[r2SCAN+rVV10] In3AsSe6 (space group P-1): average volume per atom = 27.3 Å³/atom
[r2SCAN] Rb6K2Na3InAl4F24 (space group Cm): bulk modulus B_0 = 49 GPa
[r2SCAN] La4Pb3 (space group I-43d): computed band gap = 0.00 eV
[r2SCAN] cadmium gallate spinel: modulus of elasticity in shear = 59 GPa, Young modulus = 159 GPa
[r2SCAN] triiron aluminide (Fe3Al) (space group P4/mmm): formation energy per atom = -0.14 eV/atom [measured: Fe3Al (Fm-3m): formation enthalpy = -78 kJ/mol (assessed experimental data)]
[r2SCAN] BaSrY26Zn5S23 (space group P4/mmm): bulk modulus B_0 = 83 GPa
[r2SCAN] YAsS (space group Pnma): bulk modulus B_0 = 88 GPa
[r2SCAN+rVV10] Ba9Bi2S6 (space group P-31m): formation energy per atom = -1.98 eV/atom
[r2SCAN] LiCu3 (space group P63/mmc): formation energy per atom = 0.00 eV/atom
[r2SCAN+U] Ba2LaFe2O6F (space group P4/nmm): bulk modulus B_0 = 121 GPa
[r2SCAN+rVV10] HgIn2GaSnP5 (space group P21): formation energy per atom = -0.23 eV/atom
[r2SCAN] Sr3GeSe (space group Pnma): ρ = 3.87 g/cc, formation energy with respect to competing phases = 100 meV/atom, cohesive energy = 3.60 eV/atom
[r2SCAN] AgTa2O6 (space group Pbcn), (100) surface plane, on: anion: energy of adsorption E_ad of H bound to an anion = -2.24 eV
[r2SCAN] MnTi2O6 (space group Pbcn) (remark: the magnetic order is undecided): site magnetic moment (max.) = 2.46 Bohr magnetons, μ_0M = 0.40 T, energy of the lowest non-ferromagnetic order relative to the ferromagnetic state = 0.0 meV per magnetic atom
[HSE06] olivine-type Mg2SnS4: computed band gap = 3.25 eV [measured: band gap = 2.05 eV (orthorhombic, approximate)]
[r2SCAN] IrCu3 (space group I4/mmm): formation energy per atom = 0.14 eV/atom
[r2SCAN] Na4Sn2Ge3O12 (space group R-3c): formation energy per atom = -1.90 eV/atom
[r2SCAN+rVV10] In3AlSb2As2 (space group Pm): net magnetization = 0.00 μB/atom
[r2SCAN] Ho2Pt (space group I4/mcm), (110) surface plane: γ_surf = 1.18 J/m²
[r2SCAN] Ir2Zn2Sb (space group Pcca), (012) surface plane: γ_surf = 0.99 J/m²
[r2SCAN] Bi12ZnO20 (space group I23): ρ = 9.35 g/cc, formation energy with respect to competing phases = 58 meV/atom, cohesive energy = 3.81 eV/atom, DOS at the Fermi level = 0.52 per eV per atom
[r2SCAN] SrRh (space group Pm-3m), (210) surface plane (remark: perhaps lowered by a distortion): γ_surf = 0.54 J/m²
[r2SCAN] Mg9Co3Ga4O9 (space group P4/mmm): modulus of elasticity in shear = 106 GPa, Young modulus = 260 GPa
[r2SCAN] SrCa3Hf4O12 (space group R3), neutral O vacancy (V_O): vacancy-induced Δμ_tot = 0.00 Bohr magnetons